When MgLa2SiO6 in R-3 (on the lattice of MgY2SiO6) is calculated with r2SCAN50+SOC, the calculated direct band gap is 8.605 eV.
We ran r2SCAN on LiMgH3 in R3c and found that its atomic volume is 9 A^3/atom.
We ran r2SCAN+D3(BJ) on TiSn2Se6 in C2/m (-3.6% [010] uniaxial strain) (remark: without LO-TO splitting) and found that its highest phonon wavenumber at q = 0 (without LO–TO splitting) is 275 cm^-1.
Experiment gives KTaO3 (Pm-3m) a smallest direct gap of 4.15 eV (295 K, spectroscopic ellipsometry). When KTaO3 in R-3 is calculated with HSE06, the calculated direct band gap is 6.289 eV.